Calculated properties

Formula & Space group & System & Functional & Remark & Result & experimental value \\
\hline
rhombohedral GeBi$_{2}$Te$_{4}$ & R-3m & atomically thin sheet, 1L & rev-vdW-DF2 & - & cleavage energy 0.33 J m-2 & - \\
L10 NiFe & - & (101)-oriented surface, 10.3 Å thick & PBE & - & electronic density of states near the Fermi level (within about 0.2 eV) 0.880 states/eV per atom; spin polarization around the Fermi energy -61.86 %; maximum local spin moment 2.796 Bohr magnetons & - \\
rhombohedral GaAlO$_{3}$ & R32 & - & r2SCAN & doubtful: it includes the strain energy of another functional's geometry & ΔE$_{f}$ -2.65 eV atom⁻¹ & - \\
orthorhombic InGaAlP$_{3}$ & Imm2 & (010)-oriented surface, 4.0 Å thick & HSE06@PBE & - & theoretical band gap 2.49 eV & - \\
zinc-blende SiGe & F-43m & P substituting for Ge, 1 in 16 & PBEsol & - & energy of substitution 0.35 eV & - \\
hexagonal ordered Sn$_{1.5}$Ge$_{1.5}$P$_{4}$ & P-6 & - & PBE & doubtful: it includes the strain energy of another functional's geometry & ΔE$_{f}$ 0.11 eV atom⁻¹ & - \\
monoclinic TiSiN$_{2}$O & Cc & - & PBEsol & - & direction-averaged optical dielectric constant 4.825; directionally averaged long-wavelength refractive index 2.196 & - \\
monoclinic ordered Hf$_{0.5}$Ti$_{0.5}$Si & P2$_{1}$/m & (010)-oriented surface, 3.7 Å thick & PBE & - & E$_{surf}$ 1.89 J m-2 & - \\
CuInTe2 & I-42d & (110) surface, 6.7 Å film & PBEsol+D3 & - & E$_{surf}$ 0.56 J m-2 & - \\
WZ InP & - & (11-20)-oriented surface, 6.2 Å thick & r2SCAN & - & E$_{surf}$ 0.70 J m-2 & InP (F-43m): surface energy 0.86 J/m² (single crystal, (110) face, indentation bend fracture) \\
trigonal BeCdZn$_{2}$S$_{4}$ & P3m1 & Vac$_{Cd}^{0}$ defect, 32 atoms per supercell & vdW-DF-C09 & - & theoretical largest energy gap near the Fermi level 2.175 eV; theoretical gap between the highest occupied and lowest unoccupied levels 0.000 eV & - \\
tetragonal RbCa$_{2}$AsSe & I-4m2 & Cl$_{Se}$ defect, on 1 of 5 sublattice sites & r2SCAN & - & unit-cell edge length a 5.025 Å; lattice constant c 16.07 Å; doped-site bond distance d$_{avg}$, averaged over the 2 nearest neighbours 2.725 Å; lattice volume change on a per-atom basis -0.061 % & - \\
trigonal TiCoNiSi$_{6}$ & P3m1 & Ga$_{Si}$ defect (next to 3 Co, 1 Ni and 6 Si), doped with 16.7% gallium & PBE & - & unit-cell edge length a 3.701 Å; lattice constant c 11.11 Å; doped-site bond distance d$_{avg}$, averaged over the 10 nearest neighbours 2.611 Å; lattice volume change on a per-atom basis 2.793 % & - \\
orthorhombic ordered PtGe$_{0.5}$Si$_{0.5}$ & Pmc2$_{1}$ & - & r2SCAN & - & electronic density of states near the Fermi level (within about 0.2 eV) 0.220 states/eV per atom & - \\
rhombohedral ScZnAlO$_{4}$ & R3m & In$_{Sc}$ defect, on 1 of 4 sublattice sites & LDA & - & energy of substitution 5.35 eV & - \\
trigonal Ge$_{5}$Si & P3m1 & Ga$_{Ge}$ defect (site 7 of 10), doped with 2.5% gallium & rev-vdW-DF2 & doubtful & total magnetization of the cell 0.333 Bohr magnetons; maximum local spin moment 0.020 Bohr magnetons & - \\
tetragonal ordered CaSe$_{0.5}$S$_{0.5}$ & P4/mmm & - & LDA & doubtful: it includes the strain energy of another functional's geometry & E$_{mix}$ (ref. CaS and CaSe, both Fm-3m) 16.28 meV per atom & - \\
tetragonal CdS & I-4m2 & As$_{S}$ defect, doped at 1 in 16, biaxially strained by -0.5% in the (001) plane & PBE & - & energy of substitution 2.28 eV & - \\
MnP-type CrP & - & (100)-oriented surface, 10.6 Å thick & optB88-vdW & doubtful: it includes the strain energy of another functional's geometry & E$_{surf}$ 2.79 J m-2 & - \\
PbSiGe3C5 & R3m & - & r²SCAN+rVV10 & doubtful: it includes the strain energy of another functional's geometry & E$_{mix}$ (ref. PbSi$_{4}$C$_{5}$ and PbGe$_{4}$C$_{5}$, both R3m) 10.68 meV per atom & - \\
monoclinic K$_{2}$WO$_{4}$ & C2/m & Vac$_{W}^{0}$ defect, 28 atoms per supercell & PBEsol & - & total magnetization of the cell 6 Bohr magnetons; maximum local spin moment 1.373 Bohr magnetons & - \\
Ca2F3Cl & R3m & (11-20) surface, 7.8 Å film & HSE06@PBE & - & theoretical band gap 6.50 eV & - \\
Mg3ZnF8 & Immm & - & PET-MAD-S 1.6+D3(BJ) (machine-learned potential) & - & ΔE$_{f}$ -3.57 eV atom⁻¹ & - \\
lithium niobite (LiNbO$_{2}$) & - & (11-20)-oriented surface, 4.3 Å thick & r2SCAN & doubtful: it includes the strain energy of another functional's geometry & E$_{surf}$ 2.38 J m-2 & - \\
A-La$_{2}$O$_{3}$ & - & (11-20)-oriented surface, 7.8 Å thick & HSE06@PBE & - & electron affinity 0.99 eV & La2O3 (P-3m1): electron affinity 1.9 eV \\
rhombohedral InGaS$_{3}$ & R3c & - & PBE & - & hole effective mass m$_{h}$* harmonically averaged over directions 0.630 m_0 & - \\
trigonal Sn$_{3}$S$_{2}$Se$_{4}$ & P3m1 & Vac$_{S}^{0}$ defect (site 1 of 2), supercell size: 36 atoms, reference: pure elements & PET-OMat-S+D3(BJ) (machine-learned potential) & - & energy of formation 1.63 eV & - \\
In5P3Sb2 & R3m & (11-20) surface, 8.7 Å film & r2SCAN & - & ⟨d$_{NN}$⟩ 2.619 Å; geometric slab thickness excluding atomic radii 7.797 Å; shortest interatomic distance 2.520 Å & - \\
TiSiCSn & P3m1 & - & SevenNet-l3i5 (machine-learned potential) & - & volume 18.7 A^3/atom & - \\
rhombohedral Bi$_{2}$Te$_{3}$ & R-3m & - & r²SCAN+D3(BJ) & - & volume 34.9 A^3/atom & volume 33.95 Å³/atom (diffraction) \\
rhombohedral Y$_{3}$Pd$_{4}$ & R-3 & Vac$_{Pd}^{0}$ defect (site 1 of 3), 28 atoms per supercell & PBEsol & - & electronic density of states near the Fermi level (within about 0.4 eV) 0.569 states/eV per atom & - \\
monoclinic ordered BiBr$_{0.5}$I$_{2.5}$ & Cm & atomically thin sheet, 2-layer stack & PBE+D3(BJ) & - & cleavage energy 0.20 J m-2 & - \\